Calculated properties

Within diffusion Monte Carlo on cohesion (with LDA's fixed nodes), ZnScGaZrN₄ in No. 160 is found to have a cohesive energy by diffusion Monte Carlo of 5.40 eV per atom.

Within r2SCAN meta-GGA, InPaO4 in P2/c is found to have a volume of 12.8 Å³ per atom.

Fr₄MnCl₆ in No. 167 was studied in r2SCAN+U+rVV10 (remark: the magnetic order is undecided), where its largest atomic moment equals 4.54 μB, its magnetisation equals 0.00 T and its lead of parallel spins over the best other order equals 0.0 meV per magnetic atom.

Within r2SCAN+rVV10, FeBi₃(100) surface in No. 62 is found to have a surface energy of 0.36 J/m².

Sn₂GeO₆ in No. 136 was studied in r2SCAN+rVV10, where its formation energy equals -1.91 eV per atom.

Within r2SCAN meta-GGA, Cu6In in R-3 is found to have a volume of 12.8 Å³ per atom.

CuZn2FeO4 in P-3m1 was studied in HSE06 hybrid DFT, where its theoretical band gap equals 1.84 eV.

Lu₂CuO₄ in No. 139 was studied in HSE06 hybrid DFT, where its largest atomic moment equals 0.66 μB and its magnetisation equals 0.00 T.

WIr(100) surface in No. 62 was studied in r2SCAN meta-GGA, where its surface energy equals 3.11 J/m².

Within r2SCAN meta-GGA, ZrRe₄B₅ in No. 63 is found to have a density of 14.03 g/cm³, a cohesive energy of 6.88 eV/atom and a states at Fermi level of 0.401 per eV per atom.

Within r2SCAN meta-GGA, Mo3N4 in P-3m1 is found to have a formation energy of -0.25 eV per atom.

Within r2SCAN+rVV10, CuS₂ in No. 113 is found to have a bulk modulus of 36 GPa. In experiments on CuS2 (Pa-3), the bulk modulus is 99 GPa (powder, synchrotron X-ray diffraction in a diamond anvil cell to 29.6 GPa).

Within r2SCAN+rVV10, KTlBr₄ in No. 19 is found to have a density of 4.72 g/cm³, an energy above competing phases of -25 meV/atom and a cohesive energy of 2.61 eV/atom.

Within r2SCAN+U, Mn₄Fe₆O₁₅ in No. 15 is found to have a formation energy of -1.80 eV per atom.

Within r2SCAN+U, by a search for non-collinear orders, NaCuO₂ in No. 166 is found to have a net moment with spins free to turn of 0.00 μB per formula unit.

CoPd₅Sb₃ in No. 38 was studied in r2SCAN meta-GGA, where its volume equals 17.1 Å³ per atom.